formula, symmetry, system, method, remark, result, observed
wurtzite cadmium(II) selenide, P6_3mc, -, rev-vdW-DF2, -, G_iso 13.4 GPa; effective isotropic Young modulus Y 36.8 GPa; isotropic Poisson's ratio 0.372; second-order elastic constant C11 66.7 GPa; second-order elastic constant C12 41.4 GPa; second-order elastic constant C13 34.6 GPa, "shear modulus 15 GPa (polycrystal, 298 K), Young's modulus 50 GPa, Poisson's ratio 0.37, C11 70.46 GPa (hexagonal, single crystal, 298 K), C12 46.09 GPa (wurtzite, single crystal, 298 K, adiabatic), C13 39.3 GPa (hexagonal, point group 6mm, single crystal)"
BaFe2Se3, Pnma, -, DFT (r2SCAN), -, average volume per atom 25.4 Å³ per atom, "volume 24.50 Å³/atom (5 K, diffraction)"
orthorhombic germanium(II) sulfide, -, -, r2SCAN+D3, D3 may have made this false, lattice parameter a 10.697 Å; cell parameter along the b axis 3.598 Å; unit-cell edge length c 4.487 Å, "a = 10.481, b = 3.646, c = 4.299 Å (diffraction, on the paper's own axes)"
scheelite-type potassium metaperiodate, -, -, HSEsol, -, static dielectric constant ε0 5.8, "static permittivity 5.09 (scheelite structure, polycrystal, 298 K)"
farringtonite (magnesium orthophosphate), -, -, vdW-DF3-opt2, -, average volume per atom 12.3 Å³ per atom, volume 10.99 Å³/atom (diffraction)
Ni2NbAl, Fm-3m, -, vdW-DF-cx, -, formation energy from the elements -0.45 eV atom⁻¹, -
Co2O5Sr2, Ima2, -, r2SCAN0, -, average volume per atom 13.1 Å³ per atom, volume 13.36 Å³/atom (diffraction)
columbite nickel(II) niobate, -, -, r2SCAN+U, -, average volume per atom 11.2 Å³ per atom, volume 11.09 Å³/atom (diffraction)
Cs3Sb2Br9, P-3m1, -, vdW-DF-cx, -, lattice parameter a 7.845 Å; unit-cell edge length c 9.678 Å, "a = 7.902, c = 9.712 Å (layered vacancy-ordered perovskite, 300 K, powder XRD)"
antifluorite disodium telluride, -, -, r2SCAN+D4, -, theoretical band gap 2.69 eV, -
Ba3O13V4, C2/c, -, PBE+D3, -, formation energy from the elements -2.74 eV atom⁻¹, -
lithium nickel phosphate (LiNiPO4), Pnma, -, BLYP, -, lattice parameter a 10.236 Å; cell parameter along the b axis 5.986 Å; unit-cell edge length c 4.763 Å, "a = 10.032, b = 5.854, c = 4.677 Å (diffraction, on the paper's own axes)"
AuGa2, Fm-3m, -, B3LYP, -, bulk elastic modulus 53 GPa, -
Cl5Hg7InS6, P-1, -, DFT (LDA), -, formation energy from the elements -0.54 eV atom⁻¹, -
BaF4Fe, Cmc2_1, -, BLYP, -, m_spin(Fe) 3.29 μ_B, ordered moment 4.2 μB (for Fe)
A15 triniobium germanide, Pm-3n, -, rVV10, -, average volume per atom 17.6 Å³ per atom, volume 17.25 Å³/atom (diffraction)
cerous phosphate (CePO4), P2_1/c, -, PBE+D3, -, theoretical band gap 0.21 eV, -
pyrite-type NiS2, Pa-3, -, r2SCAN+D4, -, G_iso 72.9 GPa; effective isotropic Young modulus Y 175 GPa; isotropic Poisson's ratio 0.201; second-order elastic constant C11 199 GPa; second-order elastic constant C12 47.0 GPa; second-order elastic constant C13 47.0 GPa, -
YGG garnet, -, -, DFT (r2SCAN), -, high-frequency dielectric constant 3.84, electronic permittivity 3.72 (garnet)
lithium calcium aluminium fluoride (LiCAF), -, -, r2SCANh, -, G_iso 39.6 GPa; effective isotropic Young modulus Y 101 GPa; isotropic Poisson's ratio 0.276; second-order elastic constant C11 126 GPa; second-order elastic constant C12 45.9 GPa; second-order elastic constant C13 55.0 GPa, "Young's modulus 96 GPa (trigonal, 300 K)"
anglesite (PbSO4), Pnma, -, MS2, -, average volume per atom 13.2 Å³ per atom, -
MnP-type chromium monoarsenide, -, -, DFT (LDA), -, lattice parameter a 5.562 Å; cell parameter along the b axis 3.174 Å; unit-cell edge length c 6.009 Å, "a = 5.741, b = 3.486, c = 6.222 Å (diffraction, on the paper's own axes)"
EuGeK2Se5, P2_1/c, after r2SCAN+rVV10 structural relaxation, LC-ωPBE, -, theoretical band gap 6.61 eV, band gap 1.84 eV (monoclinic)
zinc blende aluminium arsenide, -, -, vdW-DF3-opt2, -, longitudinal sound speed cl 5.81 km/s; transverse sound speed cT 3.33 km/s; TD 384 K, "longitudinal speed of sound 5.7 km/s (approximate, derived from GaAs/AlAs superlattice line frequencies with elastic model, along growth axis, Raman folded acoustic phonons), Debye temperature 417 K (cubic, 300 K)"